Calculated properties

crystal, space group, system, method, remark, result, experiment
HfV2PtS8, C2/m, -, vdW-DF-cx, -, magnetic moment per atom 0.2 Bohr magnetons per atom, -
Nb5Fe, Cmmm, on the lattice of V5Fe, HISS, -, average DOS within approximately ±0.2 eV of the Fermi level 0.437 states/eV per atom, -
molybdenum phosphide (MoP), I41md, -, PBEsol, -, "lowest optical-branch frequency at the BZ center (negative for an imaginary mode) 151.9 cm^-1; ρab (phonon-limited, 300 K) 28.57 micro-ohm cm; ρph(300 K) along c 22.68 micro-ohm cm; total EPC strength λ 0.539; electron mean free path at 300 K 4.627 nm", -
PdNi2Ge4, R-3m, -, HSE06, -, volume per atom 15 A^3/atom, -
TaCr2, Fd-3m, +2% uniaxial strain along [111], LAK, -, volume per atom 14 A^3/atom, unstrained TaCr2 (P63/mmc): volume 14.11 Å³/atom (diffraction)
WAg5, R32, -, EAM (force field), -, volume per atom 17 A^3/atom, -
BaInAlTe4, P4/nbm, -, PBEsol, -, harmonic average of the effective mass of holes over crystal directions 0.735 mₑ; shear modulus (VRH average) 12.47 GPa; Young's modulus E in the Hill approximation 31.64 GPa; elastic stiffness c11 36.64 GPa; elastic stiffness c12 14.43 GPa, -
Ruddlesden–Popper Sr3Ti2O7, I4/mmm, -, rigid-ion Morse (force field), -, volume per atom 13 A^3/atom, volume 12.92 Å³/atom (diffraction)
Cd2HgSeTeS, C2, -, HSE06, -, crystal density 6.167 g/cm³; mean nearest-neighbor separation 2.626 Å; lattice parameter along the a axis 6.211 Å; b 18.53 Å; c 6.216 Å; conventional-cell β 90.06 deg, -
CaSr3S4, P4/mmm, -, r²SCAN, -, volume per atom 27 A^3/atom, -
InGa3P2Sb2, R3m, +3% shear strain between [11-20] and [1-100], PET-OMAD-S (machine-learned potential), -, lowest optical-branch frequency at the BZ center (negative for an imaginary mode) 28.71 cm^-1, -
SrCaBiSbO6, R3, -, PBEsol, doubtful: the cell and its end members may not have kept one structure, formation energy referenced to the R3 phases of Ca2BiSbO6 and Sr2BiSbO6 11.23 meV per atom, -
delafossite RhPdO2, -, -, HSE06, -, average DOS within approximately ±0.4 eV of the Fermi level 0.098 states/eV per atom, -
MgCd6Se5Te2, R3m, -, r²SCAN, -, electron effective mass m* 0.11 mₑ, -
CsIn2, Imma, -, optPBE-vdW, -, volume per atom 39 A^3/atom, -
zirconium triselenide (ZrSe3), P21/m, -2% uniaxial strain along [010], optPBE-vdW, -, "energy relative to the unstrained structure 3.669 meV per atom; uniaxial stress (+ tensile, − compressive) -2.330 GPa", -